Task: estimate the DFT-LDA result for Cu at the Mg position (site 2 of 3) in Mg2O3Zn in P-6m2, No. 187 (8.33% Cu) (remark: doubtful).
Answer: calculated widest gap near the Fermi level 0.937 eV

Task: estimate the HSE06@PBE result for Ge2N2O in Cmc21, No. 36.
Answer: calculated widest gap near the Fermi level 3.848 eV and calculated gap between filled and empty levels 3.848 eV

Q: What does HSE03 give for AlNbO4 (aluminum orthoniobate) in I-4m2, No. 119?
A: The calculated widest gap near the Fermi level is 2.795 eV and the calculated gap between filled and empty levels is 2.795 eV.

Q: What does HSE06@PBE give for a neutral Nb vacancy in YNbO4 in P21 (24-atom cell) (remark: doubtful)?
A: The calculated widest gap near the Fermi level is 2.474 eV.
In experiments on undoped YNbO4 (monoclinic fergusonite, C2/c), the band gap is 4.55 eV (powder, UV-vis diffuse reflectance).

Task: estimate the PBEsol0 result for Mg2S3Se3Zn4 in P3m1, No. 156.
Answer: calculated widest gap near the Fermi level 3.417 eV and calculated gap between filled and empty levels 3.417 eV

Task: estimate the HSE06@PBE result for Y2TaNbO8 in C2.
Answer: calculated widest gap near the Fermi level 5.653 eV and calculated gap between filled and empty levels 5.653 eV

Task: estimate the HSE result for a nanosheet of AlGaO3.
Answer: calculated widest gap near the Fermi level 3.086 eV and calculated gap between filled and empty levels 3.086 eV

Q: What does r2SCAN+D4 give for Sb substituting for S (site 1 of 5) in Zn6S5Se in Cm (1 in 10) (remark: doubtful: the moment doesn't fit the electron count, so bands are partly filled on this k-mesh)?
A: The calculated widest gap near the Fermi level is 1.022 eV and the calculated gap between filled and empty levels is 0.000 eV.

Task: estimate the PBE0 result for Zn at the B position in BLiO4Si in I-4, No. 82 (1 in 5).
Answer: calculated widest gap near the Fermi level 6.856 eV, calculated gap between filled and empty levels 0.000 eV, net spin moment of the cell 1 μB and largest spin moment on one atom 0.171 μB

Task: estimate the mBJ result for tetragonal PbTiO3 in P4mm.
Answer: calculated widest gap near the Fermi level 2.664 eV and calculated gap between filled and empty levels 2.664 eV

Task: estimate the WC result for neutral antisite Ge on the S sublattice in GeSSe in C2, No. 5 (36-atom cell).
Answer: calculated widest gap near the Fermi level 1.227 eV and calculated gap between filled and empty levels 1.227 eV

Task: estimate the DFT-LDA result for Sn3N4 (tritin tetranitride) in P31c, No. 159.
Answer: calculated widest gap near the Fermi level 0.778 eV and calculated gap between filled and empty levels 0.778 eV
In experiments on Sn3N4 (γ, spinel, Fd-3m), the band gap is 1.55 eV.